{"formula": "NaBiTi2O6", "sg": "I-42m, #121", "xc": "DFT (PBEsol)", "theoretical smallest direct gap [eV]": 2.172, "expt.": "Bi0.5Na0.5TiO3 (rhombohedral perovskite, R3c): band gap 3.07 eV (powder, UV-vis absorption)"}
{"formula": "AgPbAs", "sg": "P42/mmc", "case": "at 6 GPa", "xc": "SevenNet-l3i5 (machine-learned potential)", "volume per atom [Å3/atom]": 26.0}
{"formula": "PtNiAl2", "sg": "P21, #4", "case": "-0.8% (010) biaxial strain", "xc": "DFT (PBE)", "strain energy per atom [meV atom⁻¹]": 1.649, "mean in-plane normal stress in the tension-positive convention [GPa]": -2.455}
{"formula": "SiGe", "sg": "R-3m, #166", "xc": "DFT (PBE)", "cell length a [Å]": 3.961, "c-axis lattice parameter [Å]": 19.42, "calculated density [g cm⁻³]": 3.801, "mean nearest-neighbour (NN) spacing [Å]": 2.416, "smallest separation between any silicon atom and another atom [Å]": 2.406}
{"formula": "Cs2LiSbI6", "sg": "Fm-3m", "case": "+1.5% biaxial strain in the (001) plane, other dimensions held", "xc": "HSE06@PBE", "theoretical band gap E_g [eV]": 2.23}
{"formula": "Pt4Ge3Si3", "sg": "P-6m2, #187", "xc": "vdW-DF-C09", "electronic DOS in a window of about ±0.2 eV centered on the Fermi energy [states/eV per atom]": 0.353}
{"formula": "CuInSn", "sg": "I4mm", "case": "at 2 GPa", "xc": "DFT (PBE)", "remark": "doubtful", "electronic DOS in a window of about ±0.2 eV centered on the Fermi energy [states/eV per atom]": 0.472, "avg. Fermi velocity v_F [10⁵ m/s]": 9.930}
{"formula": "Sn2Ge3Si3", "sg": "Cm, #8", "case": "+2% [100] uniaxial strain", "xc": "DFT (PBEsol)", "remark": "doubtful: the gap is so narrow that the bands may be crossed or inverted", "theoretical smallest direct gap [eV]": 0.174}
{"formula": "Pt4Se7Te", "sg": "Cm, #8", "case": "-0.8% (001) biaxial strain", "xc": "rev-vdW-DF2", "electronic DOS in a window of about ±0.4 eV centered on the Fermi energy [states/eV per atom]": 0.315, "strain energy per atom [meV atom⁻¹]": 0.956, "mean in-plane normal stress in the tension-positive convention [GPa]": -0.858}
{"formula": "SnGe3Te4", "sg": "C2/m", "case": "-2.4% uniaxial strain along [100]", "xc": "DFT (PBEsol)", "volume per atom [Å3/atom]": 26.8}
{"formula": "In2GaP2As", "sg": "I-4m2, #119", "xc": "DFT (PBEsol)", "cell length a [Å]": 4.090, "c-axis lattice parameter [Å]": 17.50, "calculated density [g cm⁻³]": 4.948, "mean nearest-neighbour (NN) spacing [Å]": 2.483}
{"formula": "SiSn", "sg": "Imm2", "case": "+2.4% biaxial strain in the (001) plane", "xc": "DFT (PBEsol)", "cell length a [Å]": 4.295, "lattice constant b [Å]": 4.349, "c-axis lattice parameter [Å]": 17.61, "calculated density [g cm⁻³]": 4.447, "mean nearest-neighbour (NN) spacing [Å]": 2.562, "minimum first-shell coordination distance d_min of Sn [Å]": 2.610}